revPBE+D3 predicts that layered perovskite Sr2RuO4 in I4/mmm has a B0 of 139 GPa. Experimentally, FeCr2O4 (Fd-3m) has a bulk modulus of 203.3 GPa (chromite, spinel, single crystal, 298 K, adiabatic). AM05 gives FeCr2O4 in Fd-3m a B0 of 190 GPa. As measured, YbAs (Fm-3m) has a bulk modulus of 85 GPa (295 K, synchrotron powder X-ray diffraction under pressure). vdW-DF2 gives YbAs in Fm-3m a B0 of 50 GPa. PBE0, Reuss's bound, as under hydrostatic pressure predicts that tetragonal TlInSe2 in I4/mcm has a B0 of 24 GPa. In the lab, Dy (P63/mmc) shows a bulk modulus of 38.4 GPa (298 K, isothermal). BLYP predicts that hcp Dy in P63/mmc has a B0 of 39 GPa. Experiment gives PbWO4 (I41/a) a bulk modulus of 67 GPa. DFT-PBE predicts that scheelite-type PbWO4 in I41/a has a B0 of 65 GPa. In the lab, Fe3Al2Si3O12 (Ia-3d) shows a bulk modulus of 175 GPa (almandine, isothermal, static compression). PBEsol, Reuss's bound at 300 K, on the crystal relaxed again in that predicts that Fe3Al2Si3O12 in Ia-3d has a B0 of 164 GPa. As measured, Be3Al2Si6O18 (P6/mcc) has a bulk modulus of 176 GPa (beryl, single crystal, 298 K, adiabatic). SCAN predicts that Be3Al2Si6O18 in P6/mcc has a B0 of 188 GPa. r²SCAN+rVV10 gives LuNi2B2C in I4/mmm a B0 of 208 GPa. Experimentally, MnSiO3 (P21/c) has a bulk modulus of 102 GPa (clinopyroxene P21/c). r²SCAN0 gives MnSiO3 clinopyroxene a B0 of 86 GPa. When BaFeSi4O10 (P4/ncc) is measured, the bulk modulus is 62 GPa (gillespite I (tetragonal), single crystal, isothermal, static compression). PBE+U gives gillespite I (BaFeSi4O10) a B0 of 81 GPa. Experimentally, Mn3O4 (I41/amd) has a bulk modulus of 137.4 GPa. rVV10, Reuss's bound, as under hydrostatic pressure gives α-Mn3O4 a B0 of 123 GPa. In experiments on Cr2AlC (P63/mmc), the bulk modulus is 166 GPa (compression in a diamond-anvil cell). optB88-vdW gives Cr2AlC MAX phase in P63/mmc a B0 of 174 GPa. AM05 predicts that Ni31Si12 in P321 has a B0 of 226 GPa. optB86b-vdW predicts that cubic Tl2Cd2(SO4)3 has a B0 of 36 GPa. Experimentally, CsPb2Br5 (I4/mcm) has a bulk modulus of 11.5 GPa (tetragonal layered, high-pressure diffraction). BEEF-vdW, Reuss's bound, as under hydrostatic pressure predicts that tetragonal CsPb2Br5 in I4/mcm has a B0 of 11 GPa. When NaAl11O17 (P63/mmc) is measured, the bulk modulus is 150 GPa (β-Al2O3). rev-vdW-DF2 gives NaAl11O17 in P63/mmc a B0 of 155 GPa. Experiment gives Mg2Ge (Fm-3m) a bulk modulus of 54.6 GPa (Voigt average from measured stiffnesses). optB86b-vdW predicts that antifluorite Mg2Ge in Fm-3m has a B0 of 52 GPa. As measured, BaS (Fm-3m) has a bulk modulus of 55.1 GPa (diamond-anvil powder XRD). r²SCAN+D3 predicts that rock-salt BaS has a B0 of 46 GPa. Measurements on LiN3 (C2/m) find a bulk modulus of 19.1 GPa (equation of state). r²SCAN0, Reuss's bound, as under hydrostatic pressure gives LiN3 in C2/m a B0 of 36 GPa. In experiments on LaNi5 (P6/mmm), the bulk modulus is 137.4 GPa (ultrasound). revPBE predicts that CaCu5-type LaNi5 in P6/mmm has a B0 of 126 GPa. r²SCAN+D4 predicts that NaMnF3 in Pnma has a B0 of 68 GPa. Measurements on KZnF3 (Pm-3m) find a bulk modulus of 80 GPa (adiabatic). AFQMC, under hydrostatic pressure predicts that perovskite KZnF3 in Pm-3m (on the r2SCAN structure) (remark: in a supercell of 5 atoms, carried to the infinite crystal by the RPA) has a B0 of 73 GPa. DFT-PBE predicts that CrAs in Pnma has a B0 of 90 GPa.